Computed values

1. ScGe2SbS5, 2D sheet: PBE average electron effective mass 2.48 mₑ
2. monoclinic Al2Sc5As7 (C2/m, No. 12): PBEsol DOS near EF (about ±0.4 eV) 0.203 states/eV per atom
3. monoclinic AlSc5N6 (C2/m, No. 12): PBEsol (remark: doubtful: the gap is so narrow that the bands may be crossed or inverted) computed energy band gap 0.10 eV
4. rhombohedral SnGe3 (R3m, No. 160): MACE-MPA-0 (machine-learned potential) volume 26.2 Å³/atom
5. trigonal MoWS3Se (P3m1, No. 156), -1.2% biaxial strain in the (0001) plane: HSE06@PBE computed energy band gap 1.39 eV
6. 2H-tungsten diselenide (P63/mmc, No. 194), +0.5% biaxial strain in the (0001) plane: GFN1-xTB (tight binding) harmonic mean of the directional hole effective masses 0.739 mₑ, strain energy per atom 0.602 meV/atom, half-trace of the in-plane stress tensor (compression negative) 0.993 GPa; vs measured: WSe2 (monolayer, P63/mmc): hole mass = 0.45 m_e (monolayer, temperature dependence of Shubnikov-de Haas oscillation amplitude)
7. monoclinic hafnium titanate (C2/m, No. 12), +6.75% shear strain between [010] and [001]: PBE (remark: doubtful: the cells may differ in a second way, such as a distortion that only some of them made, so their differences needn't come from the stated change) computed energy band gap 2.68 eV; vs measured: HfTiO4 (orthorhombic, Pbcn): optical gap = 3.42 eV (film, as deposited, indirect allowed transition, XPS Hf:Ti 0.48:0.52, optical absorption)
8. cubic FeNi (Pm-3m, No. 221): LDA DOS near EF (about ±0.2 eV) 1.716 states/eV per atom, spin polarisation near the Fermi level -82.92 %, highest spin moment of any atom 2.676 μ_B; vs measured: Fe0.5Ni0.5 (alloy, Fm-3m): ordered moment = 2.54 μB (single crystal, for Fe, 300 K, disordered, neutron scattering)
9. orthorhombic VWSiN (Pmm2, No. 25): PBE (remark: doubtful) ΔHf -0.28 eV/atom
10. CsCaI2Br (Pmmm), +2% biaxial strain in the (001) plane: GW (G0W0@LDA) computed direct band gap 5.460 eV
11. cubic Al4ZnMgTe8 (F-43m, No. 216): MACE-MPA-0 (machine-learned potential) volume 28.7 Å³/atom
12. rhombohedral ScIn5N6 (R3, No. 146): PBEsol average electron effective mass 0.10 mₑ
13. kyawthuite (bismuth antimonate), +2% biaxial strain in the (001) plane, other dimensions held: HSE06@PBE (remark: doubtful: the k-points may have missed a band edge, or a crossing of bands) computed energy band gap 4.00 eV
14. In2AlNSb2 (I-4m2): PET-OMAD-S (machine-learned potential) single-crystal elastic constant C44 29.99 GPa, Poisson's ratio (Voigt–Reuss–Hill average) 0.337, Vickers hardness (empirical model) 3.521 GPa, polycrystalline P-wave velocity 4.097 km/s, shear sound speed (polycrystalline) 2.034 km/s, ΘD (elastic) 231.7 K
15. CaCu5-type Cu5Y (P6/mmm, No. 191): PBEsol ΔHf -0.19 eV/atom
16. wurtzite cadmium sulfide: r2SCAN+rVV10 ΔHf -0.81 eV/atom; vs measured: formation enthalpy = -161.9 kJ/mol, or -0.839 eV/atom (single crystal, 298 K)
17. silicon-III: PBE density 2.518 g cm⁻³, avg. NN distance rNN 2.341 angstrom, a 6.667 angstrom, shortest interatomic distance involving Si 2.341 angstrom; vs measured: density = 2.559 g/cm³ (Si-III (gamma), cubic, metastable, after pressure release), a = 6.64 Å (BC8, phase formed at high pressure)
18. tetragonal Hf3GeO8 (P-4m2, No. 115): LDA computed energy band gap 0.98 eV
19. orthorhombic hafnium oxide (Pca21, No. 29), at 8 GPa: PET-OMAD-S (machine-learned potential) volume 10.5 Å³/atom; vs measured: HfO2 (P21/c) at ambient pressure: volume = 11.53 Å³/atom (diffraction)
20. orthorhombic Cu7Ag2NiIn2 (Pmm2, No. 25): r2SCAN+rVV10 volume 13.7 Å³/atom
21. orthorhombic barium titanate (Amm2, No. 38), -2.4% biaxial strain in the (001) plane, other dimensions held: PBE computed energy band gap 2.29 eV; vs measured: unstrained BaTiO3 (P4mm): band gap = 3.4 eV
22. hexagonal tungsten carbide, on the lattice of WN: PBEsol (remark: without LO-TO splitting) top zone-centre optical mode 631 1/cm
23. monoclinic Sn2Ge2SSe2Te (Pm, No. 6), at 1.5 GPa: HSE06@PBE (remark: doubtful: the step to a band edge, which was taken from another method's bands, may not hold here) computed energy band gap 0.55 eV
24. orthorhombic tridymite (silica) (C2221, No. 20), +1.6% uniaxial strain along [100]: HSE06 computed direct band gap 7.296 eV; vs measured: unstrained SiO2 (P42/mnm): optical gap = 8.75 eV (single crystal, 290 K, optical absorption threshold)